hcp Cu [P6$_3$/mmc], -1.6% isotropic strain within the (0001) plane by r2SCAN+rVV10 -> volume 11.1 Å³/atom; vs experiment: unstrained Cu (Fm-3m): volume = 11.81 Å³/atom (diffraction)
HfSSe [P3m1] by PBE+D3(BJ) -> elastic constant C33 44.46 GPa, elastic constant C44 12.89 GPa
VMoN2 [P-3m1] by revPBE -> density of states within about 0.2 eV of the Fermi level 0.500 states/eV per atom, mean Fermi velocity 4.688 10⁵ m/s
Li$_3$PS$_2$Se$_2$ [Fmm2], -1.5% uniaxial deformation along [001] by DFT-PBE -> hole mass (harmonic mean over directions) 1.332 m_e, energy relative to the unstrained cell 0.129 meV/atom, uniaxial stress, positive in tension -0.108 GPa
Sr$_2$CaHf$_2$O$_7$ [I4mm], under 4.5 GPa by DFT-PBE -> hole mass (harmonic mean over directions) 1.368 m_e
ordered Mg$_{0.5}$Zn$_{0.5}$O [P3m1], (0001) plane strained biaxially by +3%, remaining dimensions unchanged by HSE06@PBE -> calculated smallest direct gap 3.392 eV; vs experiment: Mg0.5Zn0.5O (alloy, P63mc): band gap = 4.5 eV (film)
CdHg$_2$ZnS$_4$ [Amm2] by DFT-PBEsol -> volume 23.6 Å³/atom
ZnCdSe2 [P3m1], +1.2% biaxial strain in the (0001) plane by DFT-HSE06 -> calculated band gap 1.68 eV; vs experiment: unstrained ZnCdSe2 (alloy, F-43m): band gap = 2.1 eV (experimental value quoted from Adachi's 2009 compilation)
Mn$_6$IrPt [P$\bar{6}$m2] by DFT-r2SCAN (remark: doubtful: a missing or small moment may come from starting with too little spin, or none) -> energy of formation 0.17 eV/atom
ZrTaNb$_4$N$_6$ [C2/m] by PET-OMat-S (machine-learned potential) -> volume 11.2 Å³/atom
Cs$_3$Bi$_7$Se$_{12}$ [Cm], -1% uniaxial deformation along [100] by DFT-PBEsol -> hole mass (harmonic mean over directions) 0.324 m_e, energy relative to the unstrained cell 0.395 meV/atom, uniaxial stress, positive in tension -0.374 GPa
V$_3$Mn$_3$Sn$_2$ [P$\bar{6}$m2], -0.8% isotropic strain within the (0001) plane by SCAN -> density of states within about 0.2 eV of the Fermi level 0.732 states/eV per atom, spin polarisation near the Fermi level -19.86 %, largest spin moment on one atom 2.084 μB
GaAlN2 [P3m1] by DFT-PBEsol (remark: without LO-TO splitting) -> top optical phonon 700 cm-1
W2Se3S [Cm], -3% biaxial strain in the (100) plane by PET-OMat-S+D3(BJ) (machine-learned potential) -> energy relative to the unstrained cell 26.56 meV/atom, mean in-plane stress, positive in tension -7.704 GPa
GaS, atomically thin sheet by RPBE -> lowest optical phonon at the zone centre (negative if imaginary) 68.49 cm⁻¹
FeCr$_2$Se$_4$ [C2/m], +1.5% isotropic strain within the (010) plane by DFT (LDA) -> density of states within about 0.2 eV of the Fermi level 0.928 states/eV per atom, energy relative to the unstrained cell 4.857 meV/atom, mean in-plane stress, positive in tension 3.061 GPa
InTe [C2/m], -3% biaxial strain in the (001) plane by PBE+D3(BJ) -> calculated smallest direct gap 0.323 eV; vs experiment: unstrained InTe (tetragonal TlSe-type, I4/mcm): band gap = 0.4 eV (77 K, scanning tunnelling spectroscopy)
Ti$_2$Ga [P6$_3$/mmc], +1% uniaxial deformation along [11$\bar{2}$0] by DFT-PBE -> lattice constant a 4.526 Å, lattice constant c 5.461 Å, density 5.632 g/cm³, mean distance to the nearest neighbour 2.654 Å, shortest distance from Ti to its first shell of neighbours 2.615 Å, longest distance from Ti to its first shell of neighbours 2.968 Å; vs experiment: unstrained Ti2Ga (Ni2In type, P63/mmc): a = 4.51, c = 5.5 Å (approximate composition, X-ray diffraction)
TaTiAl$_6$ [C2/m] by DFT-PBEsol -> volume 15.6 Å³/atom
TaNbC2 [P4/mmm], +1.5% uniaxial strain along [110] by DFT-r2SCAN -> volume 11.3 Å³/atom
In5AlP4As2 [P3m1], -3% biaxial strain in the (0001) plane, other dimensions held by DFT-r2SCAN -> mean distance to the nearest neighbour 2.476 Å, shortest distance from Al to its first shell of neighbours 2.344 Å, longest distance from Al to its first shell of neighbours 2.457 Å
rutile-type WO$_2$ by PET-OMAD-S (machine-learned potential) -> shear modulus (Hill average) 134.3 GPa, Young's modulus (Hill average) 348.3 GPa, elastic constant C11 394.5 GPa, elastic constant C12 305.0 GPa, elastic constant C13 166.7 GPa, elastic constant C33 500.3 GPa
MoReTe4 [P-6m2], at 1.5 GPa by rVV10 -> largest spin moment on one atom 0.432 μB
Sc$_2$GaAlN$_4$ [R3m], under 3 GPa by DFT-PBE -> calculated band gap 0.72 eV
Cs$_4$HfSnCl$_{12}$ [R$\bar{3}$m] by DFT-PBE -> calculated band gap 3.01 eV
Mg$_3$Ag$_2$Te$_4$ [P$\bar{4}$3m] by LAK -> Poisson's ratio (Hill average) 0.316, longitudinal speed of sound in a polycrystal 3.589 km/s, transverse speed of sound in a polycrystal 1.863 km/s, elastic Debye temperature 194.4 K
2H-SiC [P6$_3$mc], starting from the wurtzite structure by DFT-PBEsol -> density 3.220 g/cm³, mean distance to the nearest neighbour 1.883 Å, lattice constant a 3.076 Å, lattice constant c 5.048 Å, shortest distance from Si to another atom 1.883 Å; vs experiment: density = 3.2 g/cm³ (2H wurtzite, single crystal, X-ray density, X-ray diffraction), a = 3.08, c = 5.05 Å (2H (wurtzite))
In5P4As [I-4m2] by PBE+D4 -> hole mass (harmonic mean over directions) 0.079 m_e
rutile SnO2 [P42/mnm], +3% uniaxial strain along [001], other dimensions held by MACE-MPA-0 (machine-learned potential) -> energy relative to the unstrained cell 11.82 meV/atom, uniaxial stress, positive in tension 9.804 GPa
ordered GeS$_{0.5}$Se$_{0.5}$, atomically thin sheet, +2% equibiaxial in-plane strain by rev-vdW-DF2 -> energy relative to the unstrained cell 5.416 meV/atom, mean in-plane stress, positive in tension 1.028 N/m
TeGeO$_4$ [Cmmm] by SevenNet-0 (machine-learned potential) (remark: without LO-TO splitting) -> top optical phonon 592 cm-1
SnGe$_2$SiO$_8$ [C2/m], +3% isotropic strain within the (001) plane by rigid-ion Morse (force field) -> energy relative to the unstrained cell 24.76 meV/atom, mean in-plane stress, positive in tension 12.99 GPa